OFR2 gives hexagonal LaPd2Ga3 in P6/mmm, #191 (on the lattice of LaCu2Ga3) a density of states within about 0.2 eV of the Fermi level of 0.439 states/eV per atom.
r2SCAN meta-GGA gives hexagonal ZnMoN2 in P63mc, #186 (+3% biaxial strain in the (10-10) plane) a calculated band gap of 0.0 eV.
HSE06 hybrid DFT gives tetragonal Au2ZnGeS4 in I-4, #82 an energy of formation of -0.3 eV per atom.
r2SCAN meta-GGA gives monoclinic ordered MgS0.6Se0.4 in Cm, #8 (-1.2% biaxial strain in the (001) plane) a lowest optical phonon at the zone centre (negative if imaginary) of 67.02 cm⁻¹, a mean electronic relative permittivity of 3.974 and a long-wavelength refractive index (mean over directions) of 1.994.
HSE06+D3(BJ) predicts that LuFClI in R3m has a mean electron mass of 0.65 electron masses.
HSEsol predicts that cubic Co3AgC in Pm-3m, #221 has a calculated band gap of 0.0 eV.
PBEsol+DMFT predicts that cubic Ni3AgN in Pm-3m, #221 (+1.5% biaxial strain in the (001) plane) has a largest lasting moment of a d shell in the paramagnet of 0.298 μB, a largest instantaneous moment of a d shell of 1.062 μB and a mass enhancement of the quasiparticles of 1.881.
SevenNet-l3i5 (machine-learned potential) predicts that Al2PSb in R3m (at 1 GPa) has a volume of 25 Å³ per atom.
HISS+SOC predicts that monoclinic Hg2CdSTe2 in Cm, #8 (on the lattice of Hg2ZnSTe2) has a calculated smallest direct gap of 0.672 eV.
PET-OMAD-S (machine-learned potential) predicts that monoclinic ordered ZrTa0.5Nb0.5O4F in P2, #3 (+1.5% biaxial strain in the (001) plane) has a volume of 13 Å³ per atom.
HSE03 gives tetragonal HfTiMnCo in P4mm, #99 (remark: without LO-TO splitting) a top optical phonon of 332 cm⁻¹.
MACE-MPA-0 (machine-learned potential) gives rhombohedral ordered Mg0.25Hg0.75S0.5Te0.5 in R3m, #160 (-1% biaxial strain in the (0001) plane) an energy relative to the unstrained cell of 1.575 meV/atom and a mean in-plane stress, positive in tension of -0.804 GPa.
SOGGA11-X predicts that BaHfS3 in R-3c has a calculated band gap of 3.6 eV.
HSE06 hybrid DFT predicts that monoclinic InGa2BPN3 in Cm, #8 has a volume of 13 Å³ per atom.
DFT (PBEsol) gives monoclinic Ca3V2O8 (tricalcium divanadate) in C2/m, #12 an energy of formation of -2.9 eV per atom. As measured, Ca3V2O8 (R3c) has a formation enthalpy of -3782.5 kJ/mol, or -3.0156 eV/atom (298 K).
DFT (PBEsol) gives rhombohedral NiSnSb in R-3m, #166 an elastic constant C33 of 102.2 GPa, an elastic constant C44 of 37.66 GPa, a Drude plasma energy (mean over directions) of 5.613 eV, a Drude plasma energy (in the basal plane) of 5.386 eV, a Drude plasma energy (along c) of 6.041 eV and a resistivity times mean free path, ρλ (mean over directions) of 11.38 10⁻¹⁶ Ω m².
HSE06 hybrid DFT predicts that triclinic AgMnInTe3 in P1, #1 (+1.5% biaxial strain in the (100) plane) has a net moment of 0.0 μB per atom.
DFT (PBEsol) gives tetragonal Mg3BN3 (magnesium boronitride) in P4/mmm, #123 a calculated smallest direct gap of 0.409 eV.
r2SCAN meta-GGA gives monoclinic Y2ScAg3O6 in C2/m, #12 a lowest optical phonon at the zone centre (negative if imaginary) of 40.02 cm⁻¹, a mean electronic relative permittivity of 4.859 and a long-wavelength refractive index (mean over directions) of 2.204.
r2SCAN meta-GGA gives HP3-silicon(IV) sulfide (+1% uniaxial strain along [100]) (remark: without LO-TO splitting) a top optical phonon of 546 cm⁻¹. Experimentally, unstrained SiS2 (bulk chain structure of edge-sharing tetrahedra, Ibam) has a highest zone-centre phonon of 630 cm⁻¹ (Raman).
B3LYP gives Li2RhO2F in P-3m1 a calculated band gap of 4.0 eV.
DFT (PBEsol) gives tetragonal Sr2Ir2AlSi in P4mm, #99 (-4.5% biaxial strain in the (001) plane) a volume of 23 Å³ per atom.
r2SCAN+rVV10+SOC gives tetragonal BaRhIrAl2 in I-4m2, #119 (on the lattice of BaRhIrSn2) a density of states within about 0.2 eV of the Fermi level of 0.313 states/eV per atom.
DFT (PBEsol) gives Zr2Co2BiSb in P-4m2 (2 + 2 superlattice) a calculated band gap of 1.0 eV.